Computed values

compound  space group  system  theory  remark  result  measured
CoNiCu  P4/nmm  -  HSE  doubtful: it includes the strain energy of another functional's geometry  formation enthalpy 0.0 eV per atom  -
BaSr4Ca4  I4/mmm  Ba_Ca (q = 0) defect, 27-atom cell  MS-B86bl  -  N(E) within ~0.4 eV of EF 1.217 states/eV per atom  -
InGaZnO4  R3m  Na_Ga defect, 1 in 4  HSE  -  calculated widest gap in the density of states around EF 2.235 eV; calculated gap between the highest occupied and lowest unoccupied levels 0.000 eV; total magnetization of the cell 2 μ_B; largest single-site spin moment (m_max) 0.279 μ_B  undoped InGaZnO4 (R-3m): band gap = 3.27 eV (powder, optical gap)
KAu  Pm-3m  -  PET-OMAD-S+D3(BJ) (machine-learned potential)  -  volume 26 A^3/atom  -
TiV2C2  R-3m  -  MACE-MPA-0 (machine-learned potential)  without LO-TO splitting  top zone-centre optical mode 631 1/cm  -
ordered Mg0.5Zn0.5S(010)  Pnma  5.5 Å film  GGA-PBEsol  -  conduction band minimum below the vacuum level 3.6 eV  -
VMoS2Se2  Cm  -  r2SCAN+D3(BJ)  -  magnetization M 0.2 μ_B/atom  -
Mn2Cr3AlS8  R-3m  S_i (q = 0) defect, 28-atom cell  HSE  -  calculated widest gap in the density of states around EF 1.599 eV; calculated gap between the highest occupied and lowest unoccupied levels 1.599 eV; total magnetization of the cell 2 μ_B; largest single-site spin moment (m_max) 4.421 μ_B  -